formula & space group & system & functional & remark & computed band gap [eV] & experiment \\
\hline
Ta$_{2}$NbN$_{3}$ & P-62m, hexagonal & - & PBEsol & - & 0.00 & - \\
blue gold (AuIn$_{2}$) & - & external pressure of 2 GPa & r²SCAN & - & 0.00 & AuIn2 (Fm-3m) at ambient pressure: band gap = 0 eV (a metal, no gap) \\
wurtzite GaN & P63mc & -3% biaxial strain in the (0001) plane & GW (G0W0 from PBEsol) & - & 3.26 & unstrained GaN (hexagonal, P63mc): band gap = 3.36 eV (300 K) \\
antifluorite Li2Se & Fm-3m & at 3 GPa & GW (G0W0 from PBE) & - & 4.32 & - \\
KAuF$_{6}$ & R-3m, rhombohedral & - & HSE06@PBE & - & 4.42 & - \\
wurtzite ZnS & P6$_{3}$mc, hexagonal & external pressure of 7.5 GPa & HSE06@PBE & - & 3.88 & ZnS (2H, P63mc) at ambient pressure: band gap = 3.91 eV (2 K, gap at Gamma) \\
LiHgN & F-43m, cubic & - & B3LYP & doubtful: the k-mesh, or the interpolation on it, may be too coarse & 0.41 & - \\
O3-NaRhO$_{2}$ & - & - & HSE06@PBE & - & 3.06 & band gap = 1.8 eV (298 K, UV-vis diffuse reflectance) \\
ScGaAlN3 & P3m1 & on the lattice of ScInAlN3 & PBE0 & - & 3.31 & - \\
3C-SiC & - & - & r²SCAN & - & 1.75 & band gap = 2.3 eV (β (cubic, 3C)) \\
rock salt NaCl & Fm-3m, cubic & external pressure of 6 GPa & HSE06@PBE & - & 7.24 & NaCl (NaCl type, Fm-3m) at ambient pressure: band gap = 8.5 eV \\
perovskite KZnF$_{3}$ & Pm-3m, cubic & external pressure of 6 GPa & PBE0@PBE & - & 7.42 & - \\